{"formula": "Cs₂KMoBrF₅", "sg": "I4mm", "case": "+3% biaxial strain in the (001) plane", "xc": "r²SCAN+D3(BJ)-ATM", "average volume per atom [Å³/atom]": 24.3}
{"formula": "MnP-type palladium monosilicide", "sg": "Pnma", "case": "-3.6% uniaxial strain along [001]", "xc": "GGA-PBEsol", "average volume per atom [Å³/atom]": 14.4, "measured": "unstrained PdSi (Pnma): volume = 14.51 Å³/atom (diffraction)"}
{"formula": "ZrNiSi2", "sg": "P4/nmm", "xc": "PET-OMat-S (machine-learned potential)", "average volume per atom [Å³/atom]": 15.2}
{"formula": "Ge₂SSe₃", "sg": "P3̄m1", "xc": "DFT-LDA", "average volume per atom [Å³/atom]": 21.0}
{"formula": "orthorhombic perovskite lanthanum gallate", "case": "+1.5% biaxial strain in the (001) plane", "xc": "GGA-PBEsol", "average volume per atom [Å³/atom]": 11.9, "measured": "unstrained LaGaO3 (Pnma): volume = 11.74 Å³/atom (diffraction)"}
{"formula": "CsAlTe₂", "sg": "C2/c", "xc": "DFT-LDA", "average volume per atom [Å³/atom]": 37.8}
{"formula": "Ni₃Sn", "sg": "I4/mmm", "xc": "WC", "average volume per atom [Å³/atom]": 12.7, "measured": "Ni3Sn (Fm-3m): volume = 13.37 Å³/atom (diffraction)"}
{"formula": "Na₃VS₂Se₂", "sg": "Cmm2", "xc": "r²SCAN", "average volume per atom [Å³/atom]": 41.4}
{"formula": "W₂RuNi", "sg": "Pmm2", "case": "+2% uniaxial strain along [001]", "xc": "AM05", "average volume per atom [Å³/atom]": 13.9}
{"formula": "ZrCuAg", "sg": "P4/nmm", "xc": "MACE-MPA-0 (machine-learned potential)", "remark": "doubtful: it relaxed to a cell whose proportions differ from the given one's by over 8%", "average volume per atom [Å³/atom]": 17.8}
{"formula": "ThCr2Si2-type LaCo₂Si₂", "xc": "HSE", "average volume per atom [Å³/atom]": 15.7, "measured": "volume = 16.27 Å³/atom (diffraction)"}
{"formula": "SrHg3Ga", "sg": "I4mm", "xc": "r²SCAN", "average volume per atom [Å³/atom]": 25.4}